Calculated properties

CdLiCs$_2$F$_6$ [#225]
functional: GGA-PBEsol
bulk modulus: 40 GPa

Ag$_2$BaSiSTe$_3$ [#1], O$_{S}$, substituted fraction x = 1/4
functional: MVS
calculated widest band gap in the vicinity of the Fermi level: 1.235 eV
calculated HOMO-LUMO energy gap ΔE$_{HL}$: 1.235 eV

LaSnSe [I4/mmm]
functional: LDA
remark: doubtful: it includes the strain energy of another functional's geometry
E$_f$: -1.36 eV atom⁻¹

Sn$_5$Ge$_3$Si$_4$ [#6]
functional: v2-sregTM
DOS near E$_F$ (about ±0.4 eV): 0.096 states/eV per atom

3R-InAgO$_2$, Hg$_{In}$, substituted fraction x = 1/7
functional: GGA-PBEsol
substitutional energy: 4.14 eV

Ti$_3$SiO$_8$ [#8]
functional: r²SCAN
a-axis lattice constant: 11.94 angstrom
lattice constant b: 3.654 angstrom
c-axis lattice parameter: 6.414 angstrom

YSI [#59], isolated sheet, 1-layer
functional: r2SCAN+D3(BJ)
E$_f$: -2.23 eV atom⁻¹

(11$\bar{2}$0)-oriented IrLa$_2$Ca surface [#166], 8.3 Å thick
functional: HSE06
DOS near E$_F$ (about ±0.2 eV): 0.850 states/eV per atom

TaSi2C3 [Cmc21], (110) surface, 14.7 Å film
functional: HSE06
calculated band gap: 0.00 eV

GaInMgO$_4$ [#74], Si$_{In}$, substituted fraction x = 1/4
functional: GGA-PBEsol
substitutional energy: -1.66 eV

Ge$_2$SnF$_8$ [#12], isolated sheet, 3-layer stack
functional: HSE06
calculated direct band gap: 4.780 eV
harmonic average of the effective mass of holes over crystal directions: 2.240 m_e

Y$_3$AsS$_2$ [#164]
functional: vdW-DF2
DOS near E$_F$ (about ±0.2 eV): 0.396 states/eV per atom

HMnCl$_3$ [#2], isolated sheet, 2-layer stack
functional: r2SCAN+rVV10
remark: not the ground state
cleavage energy E$_{cl}$: 0.17 J/m²

SnTiSr$_2$O$_6$ [#225]
functional: RPA@r2SCAN
E$_f$: -2.96 eV atom⁻¹

Pd$_5$ScSi [#123], neutral Va$_{Pd}$ (12-fold site), 28-atom supercell, referenced to the pure elements
functional: r2SCAN+SOC
remark: doubtful: it includes the strain energy of another functional's geometry
formation energy E$_f$: 1.99 eV

Nb$_3$TaC$_2$ [#31]
functional: GGA-PBEsol
remark: without LO-TO splitting
maximum zone-center phonon frequency (no LO-TO splitting): 682 cm^-1

Sr2MgSb2 [Cmc21], (110) surface, 9.2 Å film
functional: r²SCAN
surface energy per unit area: 0.83 J/m²

MgFe6P4 [P-6m2], neutral Fe vacancy (4-fold site), 33-atom cell
functional: r²SCAN
remark: doubtful: the average over energy may be far from the value at the Fermi level itself, and can even change the other way
DOS near E$_F$ (about ±0.4 eV): 0.842 states/eV per atom

Au$_2$PtCd$_3$ [#123]
functional: GGA-PBEsol
DOS near E$_F$ (about ±0.4 eV): 0.308 states/eV per atom

CoBaO$_2$ [#152]
functional: MACE-MPA-0 (machine-learned potential)
cell volume per atom: 17.4 Å3/atom
experimental value: volume 16.62 Å³/atom (diffraction)

Si [#206], Ga$_{Si}$, substituted fraction x = 1/64
functional: LDA
remark: doubtful: it includes the strain energy of another functional's geometry
substitutional energy: 0.26 eV

Ti2PdGe2 [P4/mbm]
functional: r²SCAN
c$_{33}$: 198.6 GPa
c$_{44}$: 100.5 GPa
ν (Hill average): 0.275
longitudinal wave velocity of the polycrystalline aggregate: 5.910 km/s
transverse wave speed c$_T$ in a polycrystalline solid: 3.292 km/s
θ$_D$^el: 435.8 K

NbPt3, (100) film, about 9 Å thick, with Ni for the outermost Pt
functional: HSE06
calculated band gap: 0.00 eV

SnMnS$_3$ [#11]
functional: r2SCAN+rVV10
DOS near E$_F$ (about ±0.4 eV): 0.239 states/eV per atom
DOS spin polarization near E$_F$: -13.41 %
largest atomic spin magnetic moment: 4.151 μB

Ga$_2$Se$_3$ [#12], isolated sheet, 1-layer
functional: LDA
electron affinity (EA): 4.31 eV

Zn$_2$Rh$_2$Mg [#127]
functional: r²SCAN
calculated band gap: 0.00 eV

RhPtGe2 [Pmn21]
functional: r²SCAN
cell volume per atom: 15.7 Å3/atom

InAu3Sn3 [R-3], (10-11) surface, 13.1 Å film
functional: GGA-PBEsol
DOS near E$_F$ (about ±0.2 eV): 0.421 states/eV per atom

(0 0 1)-oriented SnIn$_2$Ag$_8$ surface [#12], 12.7 Å thick
functional: r²SCAN
surface energy per unit area: 0.91 J/m²

TiMoVO6 [P42nm]
functional: r²SCAN
E$_f$: -2.61 eV atom⁻¹

Nb6WC2N5 [P1], neutral C-on-N antisite (site 2 of 5), 28-atom cell, from the pure elements
functional: r²SCAN
formation energy E$_f$: 1.83 eV

Sr2MgP2 [Cmc21]
functional: PET-OMat-S (machine-learned potential)
cell volume per atom: 27.2 Å3/atom